DFT results

crystal	symmetry	system	functional	remark	result	experimental value
CaSeO3	P41	-	r²SCAN	-	E_f -1.96 eV/atom	-
Mn₂CrBrCl₅	No. 31	-	r²SCAN+U+rVV10	-	magnetic moment per atom 0.00 μB/atom	-
Li₂UF₈	No. 87	-	r²SCAN+rVV10	-	E_f -3.37 eV/atom	-
PtAl2I8	C2/m	-	r²SCAN+rVV10	-	mass density 4.82 g/cm³; decomposition energy ΔEd (compound minus competing phases) 17 meV per atom; cohesive energy 2.86 eV/atom	-
CsBa₂Co₂F₉	No. 160	-	r²SCAN	-	E_f -3.19 eV/atom	-
LiLuS₂	No. 166	-	r²SCAN	-	electronic contribution to the dielectric constant from r2SCAN 5.48	-
NiPtO2(OH)2	Fdd2	-	r²SCAN	-	magnetic moment per atom 0.00 μB/atom	-
LiCa₂YO₄	No. 42	-	r²SCAN	-	calculated E_gap 4.64 eV	-
Cs₂Cr₂Cl₅F	No. 9	transition: Néel	r²SCAN+U+rVV10 fit to orders, Monte Carlo	-	Néel temperature from energy mapping 89 K	-
Tl₂PdI₄Br₂	No. 14	-	HSE06	-	calculated E_gap 0.75 eV	-
Sr₂MnOsO₆	No. 15	-	r²SCAN	-	calculated E_gap 0.27 eV	-
RbBS₃	No. 14	-	r²SCAN	-	mass density 2.67 g/cm³; decomposition energy ΔEd (compound minus competing phases) -1 meV per atom; cohesive energy 4.00 eV/atom	-
aluminum phosphide (AlP)	No. 136	-	HSE06	-	calculated E_gap 2.51 eV	AlP (F-43m): band gap 2.45 eV (300 K, indirect absorption edge)
Sr₂HfO₄	No. 55	-	HSE06	-	calculated Eg^dir 5.00 eV	-
Ca₅PtCd₂	No. 69	-	r²SCAN	-	E_f -0.49 eV/atom	-
CsFe₃O₄	No. 122	transition: Néel	r²SCAN+U fit to orders, Monte Carlo	-	Néel temperature from energy mapping 407 K	-
KIrS₂	No. 166	-	r²SCAN+rVV10	-	mass density 6.24 g/cm³; decomposition energy ΔEd (compound minus competing phases) -63 meV per atom; cohesive energy 4.55 eV/atom	-
RBBF (RbBe₂(BO₃)F₂)	No. 155	-	r²SCAN	-	mean atomic volume 12.5 A^3/atom	volume 12.53 Å³/atom (293 K, diffraction)
LiNdS2	R-3m	-	HSE06	4f levels left out	calculated E_gap 2.47 eV	-
NiMn(OH)₆	No. 1	-	r²SCAN+U+rVV10	-	mass density 3.68 g/cm³; decomposition energy ΔEd (compound minus competing phases) 10 meV per atom	-
Ca2LuSbO6	R3	-	r²SCANh	-	calculated Eg^dir 5.56 eV; calculated Eg (with SOC) 5.28 eV; mass density 6.03 g/cm³; decomposition energy ΔEd (compound minus competing phases) 24 meV per atom	-
Sr(OH)2	P-3m1	-	r²SCAN+rVV10	-	magnetic moment per atom 0.00 μB/atom	-
TlCuS	No. 62	-	r²SCAN	-	E_f -0.33 eV/atom	TlCuS (phase not stated): formation enthalpy -88.3 kJ/mol (298 K, EMF)
CaCrF₆	No. 148	-	DFT (HSE06)	-	HSE06 band gap before the G0W0 quasiparticle correction 3.23 eV	-
SiOCl₂	No. 2	-	r²SCAN+D4	-	mean atomic volume 23.9 A^3/atom	-
KInTe₂	No. 140	-	r²SCAN+rVV10	-	calculated E_gap 1.31 eV	-
KScW2O8	P-3m1	-	r²SCAN	-	incompressibility 37 GPa	-
Mn3AuN	Pm-3m	(310) surface	r²SCAN	-	surface formation energy 1.73 J m-2	-
Lu₂Pt₂Sn	No. 136	-	PBE	-	mass density 13.39 g/cm³; decomposition energy ΔEd (compound minus competing phases) 28 meV per atom; cohesive energy 5.61 eV/atom; DOS(EF) 0.47 per eV per atom	-
Ir₄B₅	No. 12	-	PBE	-	magnetic moment per atom 0.00 μB/atom	-
MnSbS	P21/c	-	PBE	-	mean atomic volume 17.6 A^3/atom	-
cadmium orthotellurate (Cd₃TeO₆)	No. 14	-	HSE06	-	calculated Eg^dir 2.44 eV	-